CSi5 in R32 (-0.5% biaxial strain in the (0001) plane) was studied in PBEsol0, where its computed electronic band gap equals 1.43 eV. tetragonal TaNb5W4Al2 in I4mm was studied in DFT (r2SCAN), where its computed electronic band gap equals 0.00 eV. Within DFT (PBEsol), trigonal TiMo3Si2C6 in P3m1 is found to have a computed electronic band gap of 0.00 eV. monoclinic Ni5AgCu4In2 in Cm was studied in hybrid DFT (HSE06), where its computed electronic band gap equals 0.00 eV. When Y2BiO2 (I4/mmm) at ambient pressure is measured, the band gap is 0 eV (a metal, no gap). Within hybrid DFT (HSE06), tetragonal Y2BiO2 in I4/mmm (external pressure of 2.5 GPa) is found to have a computed electronic band gap of 0.00 eV. Within HSE03, hexagonal Mn3CdGe2 in P6/mmm is found to have a computed electronic band gap of 0.00 eV. HfFe4Al8 in I4/mmm (at 5 GPa) was studied in WC, where its computed electronic band gap equals 0.00 eV. hexagonal TaTiSi in P-62m was studied in DFT (PBEsol), where its computed electronic band gap equals 0.00 eV. In the lab, FeSi2 (Cmce) shows a band gap of 0.87 eV (direct, optical absorption). gamma-FeSi2 was studied in HISS, where its computed electronic band gap equals 0.00 eV. In the lab, unstrained Cu2HgSnS4 (I-42m) shows a band gap of 0.9 eV (powder, diffuse reflectance). Cu2HgSnS4 in I-42m (-4.5% uniaxial strain along [100]) was studied in hybrid DFT (HSE06), where its computed electronic band gap equals 0.75 eV. Within ωB97X, trigonal SrMnSeO6 in P312 is found to have a computed electronic band gap of 8.40 eV. Within optB88-vdW, orthorhombic CaZrO3 in Pnma is found to have a computed electronic band gap of 4.12 eV. SbAs3Te6 in P21/m (+3.6% biaxial strain in the (001) plane) was studied in r²SCAN0, where its computed electronic band gap equals 1.38 eV. rhombohedral Zr2AuGa3 in R-3m was studied in WC, where its computed electronic band gap equals 0.00 eV. monoclinic InGa3Se4Te2 in Cm was studied in hybrid DFT (HSE06), where its computed electronic band gap equals 1.46 eV. ZrTaRu2 in P4/mmm (+2.4% uniaxial strain along [100], other dimensions held) was studied in hybrid DFT (HSE06), where its computed electronic band gap equals 0.00 eV.